Task: estimate the GGA-PBEsol result for tetragonal Ta2Ni2AlIn (P-4m2).
Answer: V/N 16.4 Å³/atom

Task: estimate the GGA-PBEsol result for HfPdGa (P-62m).
Answer: bulk modulus K 159 GPa

Task: estimate the WC result for orthorhombic Na2SnI4 (Cmmm).
Answer: bulk modulus K 11 GPa

Q: What does GAM give for tetragonal Sr2IrPt3In4 (P-4m2)?
A: The average DOS within approximately ±0.2 eV of the Fermi level is 0.507 states/eV per atom.

Q: What does r²SCAN give for rhombohedral ScCuO2 (+1.5% biaxial strain in the (0001) plane)?
A: The energy difference ΔE with respect to the unstrained lattice is 3.737 meV/atom and the average of the two in-plane principal stresses (tension taken as positive) is 3.381 GPa.

Task: estimate the GGA-PBEsol result for cubic Sr2LuFeO6 (Fm-3m) (+2% biaxial strain in the (001) plane) (remark: not the ground state).
Answer: V/N 12.9 Å³/atom

Task: estimate the vdW-DF2 result for trigonal LaCuCdAs2 (P3m1) (remark: doubtful: the gap is so narrow that the bands may be inverted).
Answer: effective mass of electrons 0.07 m_0

Task: estimate the r²SCAN result for orthorhombic NiPdZn10 (Imm2) (+2.25% uniaxial strain along [010]).
Answer: longest Zn bond length in the first coordination shell 2.788 Å and average strain perpendicular to the loading direction -0.733 %

Q: What does GLLB-SC give for wurtz-kesterite Ag2ZnSiS4 (+1.5% uniaxial strain along [001], other dimensions held)?
A: The calculated min. direct gap is 3.295 eV.
As measured, unstrained Ag2ZnSiS4 (Pc) has an optical gap of 3.28 eV (at an unstated temperature, by diffuse reflectance spectroscopy).

Task: estimate the rVV10 result for monoclinic C10H8 (P2_1/c) (at 1.5 GPa).
Answer: V/N 8.4 Å³/atom
As measured, C10H8 (P21/c) at ambient pressure has a volume of 9.51 Å³/atom (293 K, diffraction).

Task: estimate the MACE-MPA-0 (machine-learned potential) result for Rb2Li2ZrS4 (P1).
Answer: formation enthalpy -1.30 eV atom⁻¹

Task: estimate the GGA-PBEsol result for monoclinic FrRbK2Cl4 (P2/m).
Answer: calculated min. direct gap 4.645 eV